Calculated properties

According to PBEsol, Fe4Co in C2/c, no. 15 has a lattice parameter a of 10.59 angstrom, a lattice parameter b of 4.203 angstrom, a lattice parameter c of 4.554 angstrom, a density ρ of 9.546 g/cc, a mean nearest-neighbour distance of 2.367 angstrom and a lattice parameter β (conventional cell) of 104.3 deg.
At the PBE+D3(BJ) level, antimony incorporated on the tellurium sublattice (SbTe) in TiSnS3Te in P3m1, no. 156 (1 in 4) shows a lattice parameter a of 3.589 angstrom, a lattice parameter c of 11.97 angstrom, an average of the 3 shortest interatomic distances from the doping site of 2.891 angstrom and a volume change per atom of -0.482 %.
At the PBE level, iron incorporated on the zinc sublattice (FeZn) (site 2 of 4) in MgZnO2 in Cm, no. 8 (25% Fe) (remark: doubtful) shows a lattice parameter a of 21.69 angstrom.
At the PBEsol level, Y2Mn2AlSb in Amm2, no. 38 shows a lattice parameter a of 5.721 angstrom, a lattice parameter b of 3.928 angstrom, a lattice parameter c of 10.86 angstrom, a density ρ of 5.939 g/cc, a mean nearest-neighbour distance of 2.735 angstrom and a smallest interatomic separation of 2.544 angstrom.
According to r2SCAN, N substituting for O (site 3 of 4) in Y2TaNbO8 in P2 (6.25% N) has a lattice parameter a of 5.124 angstrom, a lattice parameter b of 5.465 angstrom, a lattice parameter c of 5.322 angstrom, an avg. dopant–NN distance of 1.923 angstrom and a volume change per atom of 0.787 %.
According to PBE, Na2AgSb in Cmcm, no. 63 has a lattice parameter a of 9.329 angstrom, a lattice parameter b of 7.881 angstrom, a lattice parameter c of 5.843 angstrom, a density ρ of 4.261 g/cc, a mean nearest-neighbour distance of 2.963 angstrom and a mean Sb–neighbor distance (2 nearest neighbors) of 2.727 angstrom. As measured, Na2AgSb (Cmcm) has a = 9.29 Å (on the paper's own axes).
According to PBEsol, ZnAl2S4 in Fd-3m, no. 227 has a lattice parameter a of 9.975 angstrom, a density ρ of 3.314 g/cc, a mean nearest-neighbour distance of 2.343 angstrom and a mean Zn–neighbor distance (4 nearest neighbors) of 2.317 angstrom. In the lab, it shows a = 9.988 Å (α, spinel) and a density of 3.3 g/cm³ (spinel).
According to PBEsol, Pb4Se3S in Pm-3m has a lattice parameter a of 6.049 angstrom.